Calculated properties

Formula & Space group & System & Method & Remark & Result & experiment \\
\hline
NdCrO3 & Pnma & - & DFT-HSE06 & - & volume 11.4 Å³ per atom & volume 11.33 Å³/atom (diffraction) \\
CuHg$_{2}$InS$_{4}$ & I-42m, #121 & (0 0 1)-oriented surface, slab: large & the study of adsorption in HSE06 (starting from r2SCAN's structures) & - & adsorption energy of H by HSE06 1.09 eV & - \\
ordered Ba$_{0.5}$Sr$_{0.5}$O & R-3m, #166 & - & DFT-HSE06 & - & calculated band gap 3.98 eV & - \\
Y2ZnS4 & Fd-3m & (100) surface & DFT-r2SCAN & may be polar & surface energy 0.77 J/m² & - \\
Ag$_{8}$Cd$_{4}$CoSn$_{3}$Se$_{12}$S$_{4}$ & Cm, #8 & - & r2SCAN+rVV10 & - & density 5.63 g/cm³ & - \\
CdZnGe2P4 & I-4 & interstitial Br & r2SCAN, against HSE06's band edges & - & defect's donor level, below the conduction-band bottom 0.51 eV; defect's deepest level, from the nearer band edge 0.51 eV & - \\
Ni$_{2}$Ir & Cmcm, #63 & - & DFT-r2SCAN & - & largest atomic moment 0.80 μB; magnetisation 0.64 T; size of the spin polarisation at Fermi level 37 %; lead of parallel spins over the best other order 4 meV per magnetic atom & - \\
Sr$_{3}$Ir$_{2}$O$_{9}$ & R-3c, #167 & - & DFT-r2SCAN & - & calculated band gap 1.05 eV & - \\
Hg$_{8}$Zn$_{7}$VO$_{16}$ & C2/m, #12 & - & r2SCANh & - & largest atomic moment 0.79 μB; magnetisation 0.00 T; lead of parallel spins over the best other order -1 meV per magnetic atom & - \\
Y$_{6}$Fe$_{2}$In & Immm, #71 & - & DFT-r2SCAN & - & density 5.29 g/cm³; energy above competing phases 42 meV/atom; cohesive energy 4.19 eV/atom; states at Fermi level 0.75 per eV per atom & - \\
Pd$_{3}$Zn & I4/mmm, #139 & - & r2SCAN with the RPA's correction & - & mean energy of a set of vacancies with the RPA's correction 1.27 eV & - \\
ordered Sr$_{0.5}$Ca$_{0.5}$O$_{2}$ & C2, #5 & - & DFT-r2SCAN & - & density 3.83 g/cm³; energy above competing phases 18 meV/atom; cohesive energy 4.65 eV/atom & - \\
fergusonite lutetium niobate & C2/c, #15 & Cu interstitial & r2SCAN, against HSE06's band edges & - & defect's donor level, below the conduction-band bottom 0.89 eV; defect's deepest level, from the nearer band edge 2.28 eV & - \\
Mg$_{3}$Pd$_{3}$Zn$_{2}$ & R3m, #160 & - & r2SCAN+rVV10 & - & density 7.13 g/cm³; energy above competing phases 48 meV/atom; cohesive energy 3.30 eV/atom; states at Fermi level 0.32 per eV per atom & - \\
URh2Sn & I4/mmm, No. 139 & - & DFT-r2SCAN & - & energy of formation -0.56 eV per atom & - \\
CdGeAsP & I2$_{1}$2$_{1}$2$_{1}$, #24 & - & DD-r2SCANH with spin-orbit coupling & - & calculated band gap 1.00 eV & - \\
BaLaAgSe$_{3}$ & Cmcm, #63 & (1 3 0)-oriented surface & r2SCAN+rVV10 & - & surface energy 0.58 J/m² & - \\
Pd4Ag7Au & P-1 & - & r2SCAN+rVV10 & - & shear modulus 43 GPa; Young's modulus 118 GPa & - \\
HoNi4In6 & I-42m, No. 121 & (110)-oriented surface & DFT-r2SCAN & - & adsorption energy of F by r2SCAN -1.844 eV & - \\
Ti$_{3}$ON & Imm2, #44 & - & DFT-r2SCAN & - & volume 11.2 Å³ per atom & - \\
AgZnInTe$_{3}$ & Cm, #8 & - & r2SCAN+rVV10 & - & energy of formation -0.38 eV per atom & - \\
SrRh$_{3}$Sb$_{2}$ & C2/m, #12 & - & DFT-r2SCAN & - & bulk modulus 120 GPa & - \\
Sr$_{3}$Cu$_{2}$Ga$_{3}$ & C2/m, #12 & (0 0 1)-oriented surface & DFT-r2SCAN & - & adsorption energy of whole H2O in r2SCAN -0.85 eV & - \\
copper zinc silicon selenide & Pmn2$_{1}$, #31 & - & an optimally tuned hybrid (PBE-based) & - & tuned share of exact exchange at short range 26.4 %; spread of the Wannier function that it's tuned on 3.97 Å² & - \\
In5As3Se3 & Cm & - & HSEsol & - & net moment 0.00 μB per atom & - \\
theta-TaN & P-6m2 & dilute Zr solute & DFT-r2SCAN & - & heat of solution of Zr -1.73 eV; heat of solution of Zr at saturation 1.09 eV; change of volume by one atom of Zr 3.0 Å³ & - \\
Ba3La8AgF32 & P1 & - & PBE0 & - & calculated band gap 3.86 eV & - \\
Li3BaAg & P63/mmc & - & r2SCAN+rVV10 & - & energy of formation -0.06 eV per atom & - \\
BiMnVO$_{5}$ & P-1, #2 & (1 0 0)-oriented surface & r2SCAN+U & - & ionization potential 4.83 eV & - \\
Ru2Ge & Pnma & - & DFT-r2SCAN & - & shear modulus 99 GPa; Young's modulus 263 GPa & - \\
HfTaSe & P4/nmm, #129 & - & DFT-r2SCAN & - & bulk modulus 59 GPa & - \\
orthorhombic Li$_{2}$NiO$_{2}$ & - & - & r2SCAN+U & - & elongation of the equilibrium shape 1.37; flatness of the equilibrium shape 1.743; share of the equilibrium shape on its main form of face 66 %; mean surface energy of the equilibrium shape 0.88 J/m²; formation energy of a 5 nm particle -1.578 eV per atom; sphericity of the equilibrium shape 0.77 & - \\